When AlBNP in C2/m (at 5 GPa) is calculated with mBJ, the theoretical smallest direct gap is 2.407 eV.
When Mg2Hg3Se4Te in Imm2 is calculated with DFT-HSE06, the theoretical smallest direct gap is 0.716 eV.
We ran DFT-r2SCAN on BaAl2ZrO6 in R32 and found that its theoretical smallest direct gap is 3.551 eV.
When CB₄Cl₆O in R3m is calculated with MN12-SX, the theoretical smallest direct gap is 5.545 eV.
When Cu₄P₃S₄ in P1̄ is calculated with DFT-HSE06, the theoretical smallest direct gap is 2.232 eV.
We ran vdW-DF-C09 on CsRbLi₂Br₄ in Imm2 (shear strain of +1.2% between the [100] and [010] directions) and found that its theoretical smallest direct gap is 4.317 eV.
When HfSnS₄ in P3̄m1 is calculated with HSE06+D3(BJ), the theoretical smallest direct gap is 2.516 eV.
When scheelite-type CaMoO4 in I41/a is calculated with MN15-L, the theoretical smallest direct gap is 4.227 eV. Experiment gives it a band gap of 3.79 eV (tetragonal scheelite, powder, UV-vis diffuse reflectance).
We ran DFT-HSE06 on zinc diphosphide in Pna2₁ (at 5 GPa) and found that its theoretical smallest direct gap is 2.618 eV. In the lab, ZnP2 (P43212) at ambient pressure shows a smallest direct gap of 2.46 eV (at an unstated temperature).
When PbCd₃S₂Se₂ in R3m is calculated with TASK, the theoretical smallest direct gap is 2.536 eV.
When cubic Pb2ScNbO6 in Fm-3m is calculated with DD-RSH-CAM, the theoretical smallest direct gap is 4.662 eV. In experiments on Pb2ScNbO6 (alloy, Pm-3m), the band gap is 3.2 eV (optical absorption edge).
When B₅AlN₄Sb₂ in R3 is calculated with DFT-HSE06 (remark: doubtful), the theoretical smallest direct gap is 1.132 eV.